Computed values

According to HSE06, SrSnO3 (strontium stannate) (Imma) has a calculated energy band gap of 3.47 eV. Measurements on SrSnO3 (Pnma) find a band gap of 3.9 eV (powder, 295 K, UV-Vis-NIR reflectance).

At the r2SCAN level, Bi3TaO7 (C2221) shows an electron effective mass m* of 0.71 mₑ.

According to r2SCAN, CsRa2BiO5 (Immm) has a c-axis hole effective mass of 1.6 mₑ, a mh* along a of 3.3 mₑ and a hole effective mass along [010] of 3.6 mₑ.

At the r2SCAN+U level, Y2CoPdO6 (P21/c) shows a shear modulus μ of 68.1 GPa, a Young's modulus of 182 GPa, a Poisson's coefficient ν of 0.34, a crystallographic density Dx of 6.39 g/cc, a K of 181 GPa and a universal elastic anisotropy (AU) of 0.26.

At the r2SCAN level, ZrTaNb4 (C2/m) shows a bulk modulus B0 of 155 GPa.

According to r2SCAN, NbNi14Sb (P4/mmm) has a DOS at EF with SOC of 1.20 per eV per atom.

At the r2SCAN+rVV10 level, Sr2CeI6 (C2/m) shows an unsigned on-site spin magnetic moment (Ce, w/ SOC) of 1.55 μB and a net μ_spin (SOC) of 1.99 μB per formula unit.

At the r2SCAN level, SrPdCr2O8 (P-3) shows an electron effective mass m* of 4.70 mₑ.

According to HSE06, Cs6PbF8 (R-3) has a calculated energy band gap of 6.14 eV.

According to HSE06, PbNiUO6 (P312) has a calculated minimum direct energy gap of 2.47 eV and a calculated Eg^SOC of 2.26 eV.

According to r2SCAN, In2Ir2O7 (Fd-3m) has a color coordinate L* of 51, an a* (CIELAB colour) of -3, a b* (CIELAB color) of -7 and a CIELAB chroma C* of 7.

According to r2SCAN+U, FeVF6 (R-3) has a minimum V–F interatomic distance of 1.93 Å and a minimum Fe–F interatomic distance of 1.94 Å.

According to r2SCAN, ScSi2 (scandium disilicide) (Cmcm) has a density of states at the Fermi energy of 0.35 per eV per atom.

At the r2SCAN with spin–orbit coupling level, LaAgF4 (P4/mmm) shows a SOC-induced valence-band spin splitting of 0.00 meV, a valence-band spin-splitting coefficient α of 0.00 eV Å, a SOC-induced conduction-band spin splitting of 0.00 meV and a conduction-band spin-splitting coefficient α of 0.00 eV Å.

At the r2SCAN+rVV10 level, Au2GaBr6 (C2/c) shows an average volume per atom of 35.8 A^3/atom.

According to r2SCAN, KN3O4 (potassium dinitramide) (P21/c) has an average QTAIM charge of K of 0.90 e, an average QTAIM charge of N of 0.40 e and an average QTAIM charge of O of -0.53 e.

At the HSE06 level, MgMnV4O12 (C2) shows a calculated energy band gap of 2.93 eV.

According to r2SCAN+rVV10, K2CeMgS4 (P2/m) has an electron effective mass m* of 36.00 mₑ.

At the r2SCAN level, Y2C (diyttrium carbide) (P63/mmc) shows an average volume per atom of 23.4 A^3/atom. In the lab, Y2C (R-3m) shows a volume of 22.71 Å³/atom (diffraction).

According to r2SCAN, NaPd3O4 (Pm-3n) has a Drude plasma frequency of 2.96 eV, a √⟨v_F²⟩ of 3.52 ×10⁵ m/s and a λ × ρ0 of 21.0 ×10⁻¹⁶ Ω m².

According to r2SCAN, Hf3Pd2Cu (P4/mmm) has an imaginary dielectric function ε2 (interband only) at 0.5 eV of 120, an imaginary dielectric function ε2 (interband only) at 0.75 eV of 76, an imaginary dielectric function ε2 (interband only) at 1 eV of 36, an imaginary dielectric function ε2 (interband only) at 1.25 eV of 20, an imaginary dielectric function ε2 (interband only) at 1.5 eV of 17 and an imaginary dielectric function ε2 (interband only) at 2 eV of 10.

According to r2SCAN, Γ phase (Fe4Zn9) has a saturation magnetic polarisation Js of 0.69 T and a spin polarization at EF of -8 %.

At the r2SCAN level, La3PtAl3Ge2 (P-62m) shows a minimum Pt–Al interatomic distance of 2.72 Å, a minimum Al–Ge interatomic distance of 2.96 Å and a minimum La–Pt interatomic distance of 3.04 Å.

According to r2SCAN, WFe5 (P4/mmm) has a Drude plasma frequency of 4.69 eV, a √⟨v_F²⟩ of 3.87 ×10⁵ m/s, a λ × ρ0 of 9.94 ×10⁻¹⁶ Ω m², a minimum plasma frequency of 4.68 eV, a largest intraband plasma frequency of 4.72 eV and a best-axis ρλ of 9.43 ×10⁻¹⁶ Ω m².